DFT results

tetragonal EuFe₂PAs (No. 107), -2.4% [100] uniaxial strain
functional: r2SCAN+rVV10
largest spin moment on one atom: 6.443 μB

VMoO₅, two-dimensional structure, in-plane uniaxial ε = -1%, ⊥ shortest lattice translation
functional: r2SCAN
remark: doubtful
largest spin moment on one atom: 0.630 μB

orthorhombic Eu₂FeF₆ (No. 64)
functional: PBE+U
largest spin moment on one atom: 6.740 μB

monoclinic Sr₃TlMnO₆ (No. 15)
functional: r2SCAN
largest spin moment on one atom: 3.700 μB

rhombohedral LaBiFe₂O₆ (No. 146), FM
functional: r2SCAN
largest spin moment on one atom: 3.925 μB

LiCu2VF7 (C2/c)
functional: r2SCAN
largest spin moment on one atom: 1.800 μB

Mn3Cd3O8 (C2/m)
functional: PBEsol
largest spin moment on one atom: 3.596 μB

hexagonal MoVSe₄ (No. 187), (0001)-plane biaxial strain: -0.75%
functional: LDA
largest spin moment on one atom: 0.656 μB

monoclinic Li₄Mn₃CoO₈ (No. 3)
functional: PBE+U
largest spin moment on one atom: 3.820 μB

antiperovskite Gd₃AlC, +1% (001) biaxial strain, out-of-plane dimension fixed
functional: r2SCAN
largest spin moment on one atom: 6.829 μB

trigonal Pr₂CN₂O₂ (No. 164), +1.5% [112̄0] uniaxial strain
functional: r2SCAN
largest spin moment on one atom: 1.834 μB

orthorhombic BaTi₂Mn₂O₉ (No. 59)
functional: r2SCAN
largest spin moment on one atom: 2.890 μB

tetragonal PbFeF₄ (No. 140)
functional: r2SCAN
largest spin moment on one atom: 3.720 μB

rhombohedral InSbNi₂O₆ (No. 146)
functional: r2SCAN
largest spin moment on one atom: 1.650 μB
measured: ordered moment = 1.89 μB (trigonal corundum-related Ni3TeO6 type, for Ni, 1.7 K, neutron powder diffraction)

olivine LiFeAsO₄
functional: r2SCAN
largest spin moment on one atom: 3.650 μB

rhombohedral AgCrS₂ (No. 160)
functional: PBE
largest spin moment on one atom: 3.152 μB
measured: ordered moment = 2.66 μB (for Cr, at 1.5 K, by neutron diffraction, on a powder)

orthorhombic Cu₂FeSnS₄ (No. 42), +1.5% [100] uniaxial strain
functional: PBEsol
largest spin moment on one atom: 2.990 μB
energy relative to the unstrained cell: 1.048 meV/atom
uniaxial stress, positive in tension: 1.240 GPa

cubic MnFeIn₄O₈ (No. 216), +2% (001) biaxial strain, out-of-plane dimension fixed
functional: PW91
remark: not the ground state
largest spin moment on one atom: 4.602 μB

cubic Lu₃V₈Ru₃Ga (No. 221)
functional: PBE
largest spin moment on one atom: 0.000 μB

tetragonal BiFeO₃, (001)-plane biaxial strain: +2%
functional: rev-vdW-DF2
largest spin moment on one atom: 3.674 μB
energy relative to the unstrained cell: 6.005 meV/atom
mean in-plane stress, positive in tension: 3.651 GPa
measured: unstrained BiFeO3 (R3c): ordered moment = 3.75 μB (for Fe)

trigonal Mg₄V₂O₉ (No. 165)
functional: PBE+U
largest spin moment on one atom: 0.000 μB

tetragonal Mn₃PtAs (No. 115)
functional: PBEsol
remark: doubtful: two programs disagree under PBEsol
largest spin moment on one atom: 3.282 μB

tetragonal Na₂LiNiO₃ (No. 136)
functional: PBE+U
largest spin moment on one atom: 1.060 μB

tetragonal CrWO₅ (No. 85)
functional: PBE+U
largest spin moment on one atom: 2.480 μB